Computed values

antifluorite K2O (space group Fm-3m, no. 225) | r²SCAN | cell volume per atom 21 Å³ per atom [experimental value: volume 22.22 Å³/atom (diffraction)]
calcium cadmium selenide (CaCdSe2) (space group P3m1, no. 156) | r²SCAN | cell volume per atom 28 Å³ per atom
La2FeS4 (space group P2/c) | r2SCAN+rVV10 | cell volume per atom 24 Å³ per atom
HfInGa2 intermetallic (space group I4/mmm, no. 139) | r²SCAN | cell volume per atom 19 Å³ per atom
Ag3In(PO4)2 (space group C2/m, no. 12) | r²SCAN | cell volume per atom 13 Å³ per atom
CaScSiO4F (space group P212121, no. 19) | r²SCAN | cell volume per atom 12 Å³ per atom
Ni4Pd4Cu (space group I4mm) | r²SCAN | cell volume per atom 13 Å³ per atom
copper magnesium aluminum oxide (Cu3Mg2AlO8) (space group P4332, no. 212) | r2SCAN+U | cell volume per atom 10 Å³ per atom
Ta2VNi6Ga3 intermetallic (space group Immm, no. 71) | r²SCAN | cell volume per atom 13 Å³ per atom
magnesium manganese germanide (MgMn4Ge3) (space group Cmcm, no. 63) | r²SCAN | cell volume per atom 15 Å³ per atom
Ta (space group Pm-3n, no. 223) | r²SCAN | cell volume per atom 18 Å³ per atom [experimental value: Ta (P-421m): volume 18.34 Å³/atom (diffraction)]
vanadium ruthenium silicide (VRu3Si2) (space group P4/nmm, no. 129) | r²SCAN | cell volume per atom 13 Å³ per atom
calcium lanthanum tungsten oxide (CaLaW2O7) (space group C2/c, no. 15) | r2SCAN+U | cell volume per atom 13 Å³ per atom
GdIn3O6 (space group Pc) | r²SCAN | cell volume per atom 13 Å³ per atom
HfAg3 (space group Pmmn) | r²SCAN | cell volume per atom 18 Å³ per atom
iron aluminum oxide (Fe21Al9O40) (space group C2, no. 5) | r2SCAN+U | cell volume per atom 10 Å³ per atom